Compound & Space group & Case & Theory & Remark & V/N [Å^3/atom] & expt. \\
\hline
ordered IrGa0.5Al0.5 & P4/mmm & - & DFT (PBEsol) & - & 13.6 & - \\
TaVC2 & Pmmn & - & MACE-MPA-0 (machine-learned potential) & - & 10.2 & - \\
SrBiAsO6 & P312 & - & BEEF-vdW & - & 15.0 & - \\
YZrP2 & R-3m & - & HSE06 hybrid DFT & - & 20.1 & - \\
RuIr3 & I4/mmm & - & r²SCAN+D3(BJ)-ATM & - & 14.0 & - \\
NbRh2Hg & I4/mmm & (001)-plane biaxial strain: -2% & DFT (PBEsol) & - & 15.4 & - \\
SrMgAgSn2 & I-4m2 & -1.5% uniaxial strain along [001] & r²SCAN+D3(BJ)+SOC & - & 25.8 & - \\
W3MoS3Se5 & P3m1 & - & r²SCAN+D3(BJ) & - & 19.5 & - \\
SrCaMgPBi & Cmc21 & - & DFT (PBEsol) & - & 28.4 & - \\
Ag2TiCl6 & R-3 & - & PET-MAD-S 1.6 (machine-learned potential) & - & 23.8 & - \\
Ca2CuO3 & Immm & +1% uniaxial strain along [001] & DFT (PBEsol) & - & 12.3 & unstrained Ca2CuO3 (Immm): volume 12.56 Å³/atom (diffraction) \\
SrAg2GaGe & Imm2 & - & r2SCAN meta-GGA & - & 21.8 & - \\
Mn4Pd4Ge & I4/mmm & - & r²SCAN+rVV10 & not the ground state & 14.8 & - \\
TaPt6Al & P4/mmm & - & EAM (force field) & - & 15.4 & - \\
IrNiSb & P4/nmm & - & r²SCAN+rVV10 & - & 15.3 & - \\
CaCuN & P42/mmc & - & PET-MAD-S 1.6 (machine-learned potential) & - & 15.2 & - \\
macedonite (lead titanium oxide) & - & - & DFT (PBEsol) & - & 12.7 & volume 12.67 Å³/atom (158 K, diffraction) \\
A15 Nb3In & - & under 3 GPa & HSE06 hybrid DFT & - & 18.2 & Nb3In (Pm-3n) at ambient pressure: volume 18.64 Å³/atom (diffraction) \\
BiSbSeTe2 & P2/m & - & r²SCAN+D3(BJ) & - & 32.0 & - \\
zinc-blende aluminium nitride & - & under 4 GPa & PET-OMat-S (machine-learned potential) & - & 10.5 & AlN (P63mc) at ambient pressure: volume 10.43 Å³/atom (diffraction) \\
wurtzite MgSe & P63mc & -1% biaxial strain in the (0001) plane & r2SCAN meta-GGA & - & 26.0 & - \\
InAl2GaTeSe3 & Cm & - & PET-OMat-S+D3(BJ) (machine-learned potential) & - & 27.2 & - \\
MgLiCuSnS4 & I-4 & +3% biaxial strain in the (001) plane & DFT-LDA & - & 20.6 & - \\
Ga3AlN2Sb2 & Cmm2 & - & r²SCAN-L & - & 18.7 & - \\